Simulation summary

| Compound | Space group | System | Method | Result | lab value |
|---|---|---|---|---|---|
| Ba2HgNRu | P4/mmm | - | SevenNet-0 (machine-learned potential) | lowest optical phonon frequency at Γ (imaginary shown as negative) 30.57 cm^-1 | - |
| AsFeNi5 | P4/mmm | - | PET-OMat-S (machine-learned potential) | lowest optical phonon frequency at Γ (imaginary shown as negative) 141.9 cm^-1 | - |
| Cu5Pd2Pt | Cmmm | - | EAM (force field) | lowest optical phonon frequency at Γ (imaginary shown as negative) 67.01 cm^-1 | - |
| B4Cr2InV | Pmmm | - | SevenNet-l3i5 (machine-learned potential) | lowest optical phonon frequency at Γ (imaginary shown as negative) 71.72 cm^-1 | - |
| CuNb4 | Fmmm | - | MACE-MPA-0 (machine-learned potential) | lowest optical phonon frequency at Γ (imaginary shown as negative) 59.29 cm^-1 | - |
| AlNbO4 | P21212 | +1% biaxial strain in the (100) plane, other dimensions held | DFT-PBEsol | lowest optical phonon frequency at Γ (imaginary shown as negative) 124.2 cm^-1; orientationally averaged electronic relative permittivity εr,∞ 5.533; static refractive index n(0) averaged over directions 2.352 | - |
| Bi2K2MgRb2 | R-3m | - | MACE-MPA-0 (machine-learned potential) | lowest optical phonon frequency at Γ (imaginary shown as negative) 21.02 cm^-1 | - |
| BrCl3CuGa | P1 | - | DFT-r2SCAN | lowest optical phonon frequency at Γ (imaginary shown as negative) 49.34 cm^-1 | - |
| C5Cr6 | C2/m | - | DFT-PBEsol | lowest optical phonon frequency at Γ (imaginary shown as negative) 174.1 cm^-1 | - |
| Co3Ir3Mo2 | P-6m2 | - | PET-OMat-S (machine-learned potential) | lowest optical phonon frequency at Γ (imaginary shown as negative) 106.8 cm^-1 | - |
| F4O2Os | P61 | +0.5% biaxial strain in the (0001) plane | PET-OMAD-S+D3(BJ) (machine-learned potential) | lowest optical phonon frequency at Γ (imaginary shown as negative) 10.70 cm^-1 | - |
| Al2CSn | R-3m | - | MACE-MPA-0 (machine-learned potential) | lowest optical phonon frequency at Γ (imaginary shown as negative) 40.32 cm^-1 | - |
| C34H28N4 | C2/m | at 1.5 GPa | r2SCAN+D3(BJ) | lowest optical phonon frequency at Γ (imaginary shown as negative) 28.26 cm^-1 | - |
| CdSe7Zn6 | R3m | - | Stillinger-Weber (force field) | lowest optical phonon frequency at Γ (imaginary shown as negative) 29.32 cm^-1 | - |
| Fe3Mn4Ni | I4/mmm | - | MEAM (force field) | lowest optical phonon frequency at Γ (imaginary shown as negative) 126.5 cm^-1 | - |
| Ag5Pt | C2/m | - | SevenNet-0 (machine-learned potential) | lowest optical phonon frequency at Γ (imaginary shown as negative) 53.55 cm^-1 | - |
| BiSbTe | Pnma | - | DFT-PBEsol | lowest optical phonon frequency at Γ (imaginary shown as negative) 20.70 cm^-1 | - |
| BaMg2O8P2 | P-3 | - | SevenNet-0 (machine-learned potential) | lowest optical phonon frequency at Γ (imaginary shown as negative) 73.27 cm^-1 | - |
| LaO3Sc | P3m1 | on the lattice of LaYO3 | DFT-PBEsol | lowest optical phonon frequency at Γ (imaginary shown as negative) 115.8 cm^-1; orientationally averaged electronic relative permittivity εr,∞ 4.957; static refractive index n(0) averaged over directions 2.227; optical birefringence (extraordinary minus ordinary) -0.041 | LaO3Sc (Pnma): refractive index = 2.11 (film, ellipsometry at 400 nm) |
| NaRhS2 | P-3m1 | - | DFT-PBEsol | lowest optical phonon frequency at Γ (imaginary shown as negative) 123.5 cm^-1 | - |
| SrPbIn2Al2Te8 | P422 | - | PET-MAD-S 1.6 (machine-learned potential) | lowest optical phonon frequency at Γ (imaginary shown as negative) 16.60 cm^-1 | - |
| RbInS2 | R-3m | - | PET-OMat-S (machine-learned potential) | lowest optical phonon frequency at Γ (imaginary shown as negative) 64.54 cm^-1 | - |
| MoP | P63/mmc | +2% biaxial strain in the (0001) plane, other dimensions held | PET-OMat-S (machine-learned potential) | lowest optical phonon frequency at Γ (imaginary shown as negative) 150.5 cm^-1 | - |
| Al3Ga3InP7 | R3m | - | PET-OMAD-S (machine-learned potential) | lowest optical phonon frequency at Γ (imaginary shown as negative) 39.09 cm^-1 | - |